DFT results

When F6FeRb2 (I4/mmm) is calculated with PBE, the formation energy from the elements is -2.5 eV atom⁻¹.
We ran r2SCAN on wolframite-type magnesium molybdate and found that its theoretical E_g is 2.9 eV. In the lab, MgMoO4 (C2/m) shows an optical gap of 4.97 eV (the energy at which the edge's Urbach tails converge, from 100 to 500 K, by optical absorption, on a single crystal).
When BC2F2LiO4 (Cmcm) is calculated with r2SCAN, the theoretical E_g is 4.2 eV.
When Cu6O8Y (Fm-3m) is calculated with r2SCAN, the mean atomic volume is 13 Å³ per atom.